DFT results

1. B2NP (I-42d), +1% biaxial strain in the (110) plane: GFN1-xTB (tight binding) V/N 8.8 Å³/atom
2. cubic AlP, -1.2% biaxial strain in the (001) plane: PBEsol+D3(BJ) V/N 19.8 Å³/atom
3. LaRu2 (P6/mmm): r2SCAN V/N 22.8 Å³/atom; vs experimental value: LaRu2 (Fd-3m): volume = 19.05 Å³/atom (diffraction)
4. hcp Y (P6_3/mmc), at 2 GPa: PBE V/N 31.3 Å³/atom; vs experimental value: Y (P63/mmc) at ambient pressure: volume = 33.01 Å³/atom (diffraction)
5. α-MoB2, at 10 GPa: LDA V/N 8.2 Å³/atom; vs experimental value: MoB2 (P6/mmm) at ambient pressure: volume = 8.36 Å³/atom (diffraction)
6. MgO (Fm-3m): PBEsol+D3(BJ) V/N 9.3 Å³/atom; vs experimental value: volume = 9.33 Å³/atom (diffraction)
7. α-Mg, +1.5% biaxial strain in the (0001) plane: PBE V/N 23.4 Å³/atom; vs experimental value: unstrained Mg (P63/mmc): volume = 23.24 Å³/atom (diffraction)
8. GeSSe (P3m1), -0.5% uniaxial strain along [0001]: r2SCAN+D3(BJ) V/N 21.1 Å³/atom
9. Rb4ClF3 (Pm-3m): PBEsol+D3 V/N 26.0 Å³/atom
10. α-Ta2C (P-3m1), at 9 GPa: r2SCAN V/N 13.4 Å³/atom; vs experimental value: Ta2C (P-3m1) at ambient pressure: volume = 13.77 Å³/atom (293 K, diffraction)
11. VNbCN (P3m1): SevenNet-l3i5 (machine-learned potential) V/N 10.2 Å³/atom
12. LiPt3 (Pm-3m): PBEsol V/N 14.0 Å³/atom
13. β-Tl: r2SCAN V/N 29.8 Å³/atom; vs experimental value: volume = 29.25 Å³/atom (diffraction)
14. TiCl2 (Fm-3m): r2SCAN V/N 20.5 Å³/atom
15. TaAl2 (I4/mmm): PET-OMAD-S (machine-learned potential) V/N 16.4 Å³/atom
16. cubic GaAs, -4.5% biaxial strain in the (111) plane: PBE V/N 22.4 Å³/atom; vs experimental value: unstrained GaAs (F-43m): volume = 22.59 Å³/atom (diffraction)
17. rock-salt LaTe (Fm-3m): AM05 V/N 32.9 Å³/atom; vs experimental value: volume = 32.91 Å³/atom (diffraction)
18. LaCo2B2 (I4/mmm), +3% uniaxial strain along [001]: r2SCAN V/N 13.4 Å³/atom
19. ordered Mg0.5Zn0.5O (P-4m2): PW91 V/N 12.3 Å³/atom
20. ZnTe (F-43m): rSCAN V/N 28.3 Å³/atom; vs experimental value: volume = 28.08 Å³/atom (diffraction)
21. rock-salt NbC (Fm-3m): r2SCAN V/N 11.2 Å³/atom; vs experimental value: volume = 11.16 Å³/atom (diffraction)
22. AlBNSb (R3m): LDA V/N 14.2 Å³/atom
23. ZnSiN2 (R-3m), +2% biaxial strain in the (11-20) plane: PET-OMat-S (machine-learned potential) V/N 9.1 Å³/atom
24. Ga2AlNAs2 (I-4m2), -1% biaxial strain in the (001) plane: PBEsol V/N 18.2 Å³/atom
25. antifluorite Li2S (Fm-3m), -2.4% biaxial strain in the (111) plane: AM05 V/N 14.8 Å³/atom; vs experimental value: unstrained Li2S (Fm-3m): volume = 15.62 Å³/atom (diffraction)
26. hexagonal ReB2, -0.5% uniaxial strain along [0001]: PET-OMAD-S (machine-learned potential) V/N 8.9 Å³/atom; vs experimental value: unstrained ReB2 (P63/mmc): volume = 9.08 Å³/atom (diffraction)
27. pyrite-type OsS2 (Pa-3): WC V/N 14.8 Å³/atom; vs experimental value: volume = 14.79 Å³/atom (diffraction)
28. HgGaO2 (P63/mmc): PET-MAD-S 1.6 (machine-learned potential) V/N 13.0 Å³/atom
29. B2 ScAg (Pm-3m), +1% uniaxial strain along [001]: PET-OMAD-S (machine-learned potential) V/N 19.3 Å³/atom; vs experimental value: unstrained ScAg (Pm-3m): volume = 19.86 Å³/atom (diffraction)
30. ordered Sn0.75Ge0.25O2 (Immm): rigid-ion Morse (force field) V/N 11.3 Å³/atom
31. SrGaGeH (P3m1): CHGNet 0.3.0 (machine-learned potential) V/N 20.1 Å³/atom
32. rock-salt YAs (Fm-3m): MACE-MPA-0 (machine-learned potential) V/N 24.9 Å³/atom; vs experimental value: volume = 24.21 Å³/atom (diffraction)